Simulation summary

Na1 Pb1 (space group P4/mmm) | DFT (PBE) (remark: doubtful) | average electron speed at the Fermi level: 9.809 10⁵ m/s
Ag1 In1 O8 Pt3 (space group R3m) | MACE-MPA-0+D3(BJ) (machine-learned potential) (remark: without LO-TO splitting) | highest-frequency Γ mode without LO–TO splitting: 559 cm⁻¹
Ag4 As1 H1 (space group R-3m) | DFT (PBEsol) | mean atomic volume: 15 A^3/atom
Ag1 Cl4 In1 (space group C2/m) | PBE+D3(BJ) | electron effective mass: 0.48 m0
Cd1 Mg1 O4 Zn2 (space group Amm2), +0.8% [010] uniaxial strain | DFT (PBEsol) | lowest Γ-point phonon frequency excluding acoustic modes (imaginary reported as negative): 44.23 cm⁻¹
ScB2AlN4 (space group P-42m) | MACE-MPA-0+D3(BJ) (machine-learned potential) | lowest Γ-point phonon frequency excluding acoustic modes (imaginary reported as negative): 245.0 cm⁻¹
Fe1 Ni1 Pt1 (space group Imm2) | MACE-MPA-0 (machine-learned potential) | VRH shear modulus G: 86.58 GPa | E_Hill: 229.0 GPa | Poisson's ratio (Voigt–Reuss–Hill average): 0.322 | longitudinal acoustic velocity (polycrystalline average): 5.020 km s⁻¹ | polycrystalline shear wave velocity: 2.571 km s⁻¹ | Θ_D (elastic): 363.9 K
ordered Sn0.25Ge0.75 (space group P-6m2), under biaxial strain of +2% in the (0001) plane, other dimensions fixed | DFT (PBEsol) | strain energy per atom: 8.444 meV atom⁻¹ | mean in-plane stress σ_∥ (positive = tensile): 2.672 GPa
Bi1 Sb1 Te3 (space group R3m) | GW (G0W0@PBE) (remark: doubtful: the k-mesh, or the interpolation on it, may be too coarse) | calculated smallest direct gap: 0.275 eV
Al1 Pd3 (space group Pm-3m) | WC | mean atomic volume: 14 A^3/atom
N3 Nb1 Ti2 (space group P-3m1) | PW91 | density of states within about 0.2 eV of the Fermi energy: 0.461 states/eV per atom
normal spinel magnesium aluminium oxide, (001) plane strained biaxially by -1.5% | DFT (PBEsol) (remark: without LO-TO splitting) | highest-frequency Γ mode without LO–TO splitting: 757 cm⁻¹ [experiment: unstrained MgAl2O4 (cubic spinel, Fd-3m): highest zone-centre phonon = 782 cm⁻¹ (single crystal, Raman spectroscopy)]
Bi (space group C2/m) | r2SCAN meta-GGA | mean atomic volume: 34 A^3/atom [experiment: Bi (R-3m): volume = 35.38 Å³/atom (diffraction)]
Br1 Cl1 H2 Sr2 (space group P4mm) | rev-vdW-DF2 | E_f: -1.7 eV/atom
2H-aluminum monophosphide, at 0.5 GPa | PBE+D3 | calculated smallest direct gap: 2.429 eV [experiment: AlP (F-43m) at ambient pressure: smallest direct gap = 3.62 eV]
ordered AlSe0.5S0.5, 2D slab | PBEsol+D3(BJ) | calculated E_gap: 1.9 eV
Fe6 Ga1 Sn1 (space group P-6m2), at 2.5 GPa | DFT (PBE) | calculated E_gap: 0.0 eV
ordered Ga0.5Al0.5N (space group Pmn21) | DFT (PBEsol) | total (electronic + ionic) dielectric constant: 9
HfZrO4 (space group P-4m2), at 12 GPa | DFT (PBEsol) | dilatation ΔV/V: -5.255 %
Ca1 F4 Mg1 (space group P4/mmm) | rSCAN (remark: doubtful: it includes the strain energy of another functional's geometry) | E_f: -3.9 eV/atom
CdHg3Zn2Te6 (space group P3m1) | r2SCAN meta-GGA | mean atomic volume: 33 A^3/atom
Ba1 O6 Sr1 V2 (space group P-6m2) | CHGNet 0.3.0 (machine-learned potential) | lowest Γ-point phonon frequency excluding acoustic modes (imaginary reported as negative): -113.1 cm⁻¹
L12 LiAl3, +1.5% [111] uniaxial strain | DFT (PBEsol) (remark: without LO-TO splitting) | highest-frequency Γ mode without LO–TO splitting: 376 cm⁻¹
fcc Ca (space group Fm-3m) | r2SCAN meta-GGA | average electron speed at the Fermi level: 4.618 10⁵ m/s | energy relative to the I4/mmm phase: -15.21 meV atom⁻¹
ordered W0.25Mo0.75S2 (space group Pmm2), (010) plane strained biaxially by +1.2% | GFN1-xTB (tight binding) (remark: doubtful: it relaxed to a cell whose proportions differ from the given one's by over 8%) | hole conductivity effective mass (directional harmonic mean): 0.892 m0 | strain energy per atom: 3.092 meV atom⁻¹ | mean in-plane stress σ_∥ (positive = tensile): 2.300 GPa
Ge1 In1 S4 Sb1 (space group R3m), cell parameters taken from GeBiSbS4 | rev-vdW-DF2 (remark: doubtful: the gap is so narrow that the bands may be crossed or inverted) | calculated E_gap: 0.0 eV
Cd1 Hg1 S4 Zn2 (space group P3m1), (0001) plane strained biaxially by -2% | HSE06 hybrid DFT | calculated smallest direct gap: 1.630 eV
InTe, sheet | HSE06@PBE | valence band maximum below the vacuum level: 5.8 eV
Ge1 N4 Si2 (space group Cc), -3% [001] uniaxial strain | revPBE | calculated smallest direct gap: 3.572 eV
As2 Ga1 In2 P1 (space group Cm), +0.5% [001] uniaxial strain | DFT (PBEsol) | a-axis lattice constant: 18.05 Å | b lattice parameter: 4.154 Å | cell length c: 8.357 Å | ρ_calc: 5.233 g/cm^3 | mean NN distance: 2.481 Å | shortest bond length from As to its first coordination sphere: 2.468 Å
Lu5Fe19C6 (space group P6/mmm) | DFT (PBE) | mean atomic volume: 12 A^3/atom
Ga1 In3 S2 Se2 (space group P3m1), under biaxial strain of +4.5% in the (0001) plane, other dimensions fixed | DFT-LDA (remark: doubtful: it includes the strain energy of another functional's geometry) | strain energy per atom: 55.02 meV atom⁻¹